formula  symmetry  case  experiment  functional  energy of formation [eV per atom]
orthorhombic NbLu2LiO6  Pmn21  no spin  -  r2SCAN meta-GGA  -3.33
CsPd2F5  Imma  -  -  DFT (PBE)  -1.63
orthorhombic Bi2Ni3S2  Pmm2  -  -  r2SCAN+rVV10  -0.24
hexagonal RbGe3NbO9  P-6c2  -  -  r2SCAN meta-GGA  -2.15
cubic Cr2KF6  Fm-3m  -  -  r2SCAN meta-GGA  -3.00
Sr2FeO3Br  P4/nmm  -  -  r2SCAN+rVV10  -2.58
tetragonal Pd3Y4Sb8  P-42m  -  -  DFT (PBE)  -0.80
monoclinic Mn2Cu3Cl10  C2/m  -  -  r2SCAN meta-GGA  -1.03
PbIBr  Pnma  -  -  DFT (PBE)  -0.77
monoclinic dibarium ferrite  P21  -  -  r2SCAN meta-GGA  -2.33
trigonal Mo3ScLiO8  P3m1  -  -  r2SCAN meta-GGA  -2.50
rhombohedral PdCa4O6  R-3c  -  -  r2SCAN meta-GGA  -2.54
monoclinic Mn2HF3  P21  -  -  r2SCAN+U  -2.19
rhombohedral TaTlN2  R-3m  -  -  r2SCAN+rVV10  -0.65
trigonal Ni3Li5Si4  P-3m1  -  -  r2SCAN meta-GGA  -0.38
rhombohedral cesium iodate  R3m  -  CsIO3 (phase not stated): formation enthalpy = -526.3 kJ/mol (298 K)  r2SCAN+rVV10  -1.09
monoclinic Mn3KO6  Cm  -  -  r2SCAN+U  -1.97
tetragonal UPdRa2O6  I4/m  -  -  r2SCAN+rVV10  -2.77
monoclinic MoCu2O5  Cm  -  -  r2SCAN meta-GGA  -1.29
rhombohedral UNiF6  R-3  -  -  r2SCAN+rVV10  -3.31
monoclinic FeAgOBr2  C2/c  -  -  r2SCAN+U+rVV10  -0.79
tetragonal AuCuI4  P42/mcm  -  -  HSE06 hybrid DFT  -0.18
D03-ordered triiron aluminide  -  -  formation enthalpy = -78 kJ/mol (assessed experimental data)  DFT (PBE)  -0.19
tetragonal VPa2O6  P42/mnm  -  -  r2SCAN+rVV10  -3.48
tetragonal Al5Mn8Ti3  I4/mmm  -  -  r2SCAN meta-GGA  -0.32
orthorhombic MoCrLi2O4  Pmc21  -  -  r2SCAN meta-GGA  -2.12
rhombohedral lead metastannate  R-3  -  -  r2SCAN meta-GGA  -1.62
K2PdBr4  P4/mmm  -  formation enthalpy = -938.1 kJ/mol (298 K)  DFT (PBE)  -1.19
orthorhombic Mn4O3  I222  -  -  r2SCAN meta-GGA  -1.58
LaPtBr  P4/nmm  -  -  r2SCAN+rVV10  -1.63
orthorhombic Ni3FeNdB  Cmmm  -  -  r2SCAN meta-GGA  -0.27
hexagonal HgPbBaF6  P-6  -  -  PBE0  -2.61